Simulation summary

Task: estimate the r²SCAN result for TaRuFe4 (F-43m).
Answer: net magnetic moment 1.83 μB per atom

Q: What does SOGGA give for YbCo2 (No. 227) (remark: 4f moments left out)?
A: The net magnetic moment is 0.58 μB per atom.

Task: estimate the PBEsol+D3(BJ) result for Ba2CuAuO4 (P4/mmm) (-2% biaxial strain in the (100) plane).
Answer: net magnetic moment 0.00 μB per atom

Q: What does HSE06 give for Sr2MnPbTe4 (No. 10) (in the Sr2CaPbTe4 lattice)?
A: The net magnetic moment is 0.62 μB per atom.

Q: What does rev-vdW-DF2+SOC give for Sr2Mn2SnGe (No. 74) (remark: not the ground state)?
A: The net magnetic moment is 1.18 μB per atom.

Task: estimate the HSE06 result for MnFeB2 (No. 38) ((001) biaxial strain, ε_∥ = +4.5%, ε_⊥ = 0).
Answer: net magnetic moment 1.37 μB per atom
In experiments on unstrained MnFeB2 (alloy, Pnma), the saturation moment per atom is 0.6816 μB (magnetometry).

Task: estimate the r²SCAN result for Li3InMn4Sn4 (I4mm).
Answer: net magnetic moment 1.31 μB per atom

Q: What does TM give for MnNi7 (No. 225)?
A: The net magnetic moment is 0.98 μB per atom.

Task: estimate the PBEsol+SOC result for FeGa2Te4 (No. 111) (uniaxial strain ∥ [001]: -3.6%) (remark: not the ground state).
Answer: net magnetic moment 0.56 μB per atom

Q: What does r²SCAN give for CoPt3 (Pm-3m) (+3% biaxial strain in the (001) plane, other dimensions held)?
A: The net magnetic moment is 0.79 μB per atom.
In the lab, unstrained Co0.25Pt0.75 (Pm-3m) shows a saturation moment per atom of 0.7 μB.

Q: What does HSE06 give for TaFeNiAl (No. 216) (in the TaFeIrAl lattice)?
A: The net magnetic moment is 0.50 μB per atom.

Q: What does mBEEF give for CoPt8 (No. 139) (at 15 GPa)?
A: The net magnetic moment is 0.37 μB per atom.